DFT results

compound & space group & system & functional & remark & result & expt. \\
\hline
Sr₂Pb₄Te₅S & C2/m & lattice parameters set to Sr₂Sn₄Te₅S values & DFT-PBEsol & without LO-TO splitting & highest phonon wavenumber at q = 0 (without LO–TO splitting) 211 cm^-1 & - \\
MgGaAlSeSTe₂ & P1 & +0.5% (010) biaxial strain & DFT-r2SCAN & doubtful: two programs disagree under PBEsol & minimum distance from Ga to its nearest neighbors 2.326 Å & - \\
matlockite-type BaFCl & - & shear strain of +1.2% between the [001] and [110] directions & DFT-HSE06 & - & min. optical phonon freq. at Γ (imag. as negative) 79.35 cm^-1 & - \\
Ti4Si3Ge & Cmmm & - & r2SCAN+SOC & - & average volume per atom 14.8 Å³ per atom & - \\
CsKIn₂Pb₂ & P4mm & shear strain of +1.12% between the [100] and [001] directions & DFT-HSE06 & doubtful & average DOS within approximately ±0.2 eV of the Fermi level 0.105 states/eV per atom & - \\
RuP₄ (ruthenium tetraphosphide) & C222₁ & - & DFT-HSE06 & - & calculated min. direct gap 1.954 eV & RuP4 (r, CdP4 type, P21/c): band gap 0.38 eV (powder, 300 to 500 K, thermal gap, twice the resistivity activation energy, resistivity vs temperature) \\
ScZrTaO₆ & P4₂nm & - & MACE-MPA-0+D3(BJ) (machine-learned potential) & without LO-TO splitting & highest phonon wavenumber at q = 0 (without LO–TO splitting) 808 cm^-1 & - \\
CsLiSO₄ (cesium lithium sulfate) & F4̄3m & - & vdW-DF2 & - & me* 0.58 m_0 & - \\
AgNiSn & P4/nmm & - & DFT-PBEsol & - & product of resistivity and electron mean free path along the c direction 12.88 10⁻¹⁶ Ω m² & - \\
Na₂GeMoN₄ & I4̄ & -1.6% [001] uniaxial strain & DFT-HSE06 & - & calculated electronic band gap 2.86 eV & - \\
Ge2Si & P3m1 & - & PBEsol on HSE06 bands + SOC & - & orientation-averaged electron mobility at 300 K 922.6 cm² V⁻¹ s⁻¹; electron mobility in the ab plane at 300 K 936.0 cm² V⁻¹ s⁻¹; 300 K electron mobility along the crystallographic c-axis 895.7 cm² V⁻¹ s⁻¹; directionally averaged hole mobility at 300 K 1906 cm² V⁻¹ s⁻¹; in-plane (ab) hole mobility at 300 K 2251 cm² V⁻¹ s⁻¹; μh,c (300 K) 1217 cm² V⁻¹ s⁻¹ & - \\
SiS2 & Ibam & at 6 GPa & HSE06+D3(BJ) & - & calculated min. direct gap 3.641 eV & - \\
Hf₂VIrO₈ & Cmm2 & - & DFT-HSE06 & - & calculated electronic band gap 1.07 eV & - \\
LuSbO₄ & P2/c & - & RS-DDH & - & calculated min. direct gap 4.986 eV & - \\
Zr₂Mo & P3̄m1 & - & rev-vdW-DF2 & doubtful: it includes the strain energy of another functional's geometry & ΔEf 0.04 eV atom⁻¹ & - \\
Ba₄MgAl & P4/mmm & lattice parameters set to Ba₄MgIn values & SevenNet-0 (machine-learned potential) & without LO-TO splitting & highest phonon wavenumber at q = 0 (without LO–TO splitting) 151 cm^-1 & - \\
MgRuO₄ & Pnc2 & (001)-plane biaxial strain: +1.6%, cell clamped out of plane & r2SCAN-L & - & average DOS within approximately ±0.4 eV of the Fermi level 0.677 states/eV per atom; energy relative to the unstrained structure 5.110 meV atom⁻¹; ⟨σ∥⟩ (tension positive) 5.183 GPa & - \\
Ag2CuAuSb2 & P-4m2 & - & DFT-HSE06 & - & calculated electronic band gap 0.00 eV & - \\
Sn₅S₂Se₃ & Immm & - & rev-vdW-DF2 & doubtful: it includes the strain energy of another functional's geometry & ΔEf -0.49 eV atom⁻¹ & - \\
epsilon-tantalum nitride & P6̄2m & - & DFT-PBEsol & - & average volume per atom 11.2 Å³ per atom & volume 11.34 Å³/atom (diffraction) \\
KTaF₆ (potassium hexafluorotantalate) & R3̄m & lattice parameters set to TlTaF₆ values & evGW@r2SCAN & - & calculated electronic band gap 12.60 eV & - \\
MoWO5 & Amm2 & - & DFT-r2SCAN & - & crystallographic density Dx 6.511 g/cc; average nearest-neighbor distance ⟨dNN⟩ 1.892 Å; unit cell dimension a 3.780 Å; unit-cell edge length b 3.740 Å; c 12.98 Å; avg. NN distance at the Mo site (6 neighbors) 1.974 Å & - \\
Li₂HgSiTe₄ & I4̄2m & - & HISS & - & calculated electronic band gap 1.95 eV & - \\
GaAl4P2As3 & Imm2 & - & DFT (LDA) & - & ΔEf -0.51 eV atom⁻¹ & - \\
Zn3SiAl & P63mc & - & SG4 & - & ΔEf 0.09 eV atom⁻¹ & - \\
MgCd2Hg2O5 & P1 & - & DFT-PBEsol & - & ΔEf -1.01 eV atom⁻¹ & - \\
MgSbSe₂I & C2/m & -1.6% [100] uniaxial strain & DFT-PBEsol & - & average volume per atom 26.7 Å³ per atom & - \\
Lu₂WO₆ & I4̄2m & - & DFT-r2SCAN & without LO-TO splitting & highest phonon wavenumber at q = 0 (without LO–TO splitting) 995 cm^-1 & - \\
zincblende gallium nitride & - & shear strain of +2.4% between the [110] and [001] directions & DD-r2SCANH & - & calculated min. direct gap 3.243 eV & unstrained GaN (cubic, F-43m): band gap 3.3 eV \\
Zn₂PdNi & P4/mmm & - & PET-OMat-S (machine-learned potential) & - & min. optical phonon freq. at Γ (imag. as negative) 109.9 cm^-1 & - \\
In2Ga3As2Sb3 & R3m & +1% biaxial strain in the (10-10) plane, other dimensions held & DFT-PBEsol & without LO-TO splitting & highest phonon wavenumber at q = 0 (without LO–TO splitting) 239 cm^-1 & - \\
Ca₅MgSSe₅ & Cm & - & PET-OMat-S+D3(BJ) (machine-learned potential) & - & transverse elastic wave velocity in the polycrystal 3.136 km/s; Debye temperature derived from elastic moduli 358.4 K & - \\